Ge5S2Se2Te (space group R3m); HSE06; theoretical band gap 0.49 eV
(11-20) NiAuAgIn2 surface (space group P3m1), 4.4 Å thick layer; HISS; theoretical band gap 0.00 eV
(110) Heusler alloy TiRu2Ge surface, 6.4 Å thick layer; r2SCAN; theoretical band gap 0.00 eV
YScRh2Te2 (space group P-4m2); HSE06; theoretical band gap 1.01 eV
La3Au2As4, film with its surfaces parallel to the (010) planes, film thickness ~8 Å, plane indexed on the ordered lattice, Sb replacing the outermost As atoms; HSE06; theoretical band gap 0.00 eV
Cu2HgGeS3Se (space group Cm); HSE06; theoretical band gap 0.98 eV
HfZrMo, film with its surfaces parallel to the (100) planes, thickness of about 8 Å, with substitution of the outermost Zr by Sc; HSE06; theoretical band gap 0.00 eV
(11-20) KRhSe2 surface (space group R3m), 3.8 Å thick layer; r²SCAN+D3(BJ); theoretical band gap 0.00 eV
ScZr2N3, film with its surfaces parallel to the (10-10) planes, ~11 Å thick ({211} of the parent cubic lattice), outermost N replaced by O; HSE06; theoretical band gap 0.00 eV
Sr3Rh4Zn2, film with its surfaces parallel to the (001) planes, ~8 Å thick, indexed on the ordered crystal's axes; HSE06; theoretical band gap 0.00 eV
(10-11) Fe3AlGe surface (space group R-3m), 4.2 Å thick layer; HISS; theoretical band gap 0.00 eV
(001) NaIn2I3 surface (space group Immm), 14.3 Å thick layer; PBEsol; theoretical band gap 1.66 eV
Pt3Sn2SeS9 (space group Cm); HSE06+D3(BJ); theoretical band gap 1.71 eV
K5RbBr6 (space group Cm); GW (G0W0@PBE); theoretical band gap 6.60 eV
RbMgCrBr6 (space group P312), (11-20) surface, 13.3 Å film; PBEsol; theoretical band gap 0.92 eV
Sc4AgZn (space group P4/mmm), (110) surface, 6.9 Å film; HSEsol; theoretical band gap 0.00 eV
W5RuIr4 (space group P4/mmm); HSE06; theoretical band gap 0.00 eV
(010) HfZr3N2 surface (space group Amm2), 7.6 Å thick layer; LDA; theoretical band gap 0.00 eV
Zn8AlGa (space group C2/m); HSE06 (remark: doubtful: it relaxed to a cell whose proportions differ from the given one's by over 8%); theoretical band gap 0.00 eV
Ca4ZnCu5Al2 (space group Amm2); HSE06; theoretical band gap 0.00 eV
Sc8C2O (space group C2/m), (110) surface, 16.8 Å film; PBEsol; theoretical band gap 0.00 eV
BaPbMgN6Ge6O6 (space group R3); HSE06; theoretical band gap 4.18 eV
(0001) Pd3Cu surface (space group P6_3/mmc), 6.7 Å thick layer; r²SCAN+SOC; theoretical band gap 0.00 eV
NaAsS2 (space group C2/c), (001) surface, 11.0 Å film; HSE06; theoretical band gap 1.96 eV [lab value: bulk NaAsS2 (P21/c): band gap = 2.23 eV]
(010) ScGaN2 surface (space group C2/m), 7.7 Å thick layer; r2SCAN (remark: doubtful: the cell's symmetry or starting geometry may have kept it from a lower structure); theoretical band gap 0.64 eV
(0001) Sc4IrNi2 surface (space group R-3m), 7.2 Å thick layer; HSE06; theoretical band gap 0.00 eV
MgLaY, film with its surfaces parallel to the (100) planes, thickness of about 8 Å, with substitution of the outermost Mg by Cd; HSE06; theoretical band gap 0.00 eV
(100) CsRbPdS2 surface (space group Imm2), 11.0 Å thick layer; HSE03; theoretical band gap 0.88 eV
(110) HfZrMoZn surface (space group P4mm), 11.9 Å thick layer; HSE06; theoretical band gap 0.00 eV
Pb2Sb2O4ICl (space group Amm2); PBE0; theoretical band gap 3.50 eV
(100) AuAsO4 surface (space group I-4), 9.0 Å thick layer; HSEsol+SOC; theoretical band gap 3.34 eV
BaMg2SbBi (space group Cm); r²SCANh; theoretical band gap 1.47 eV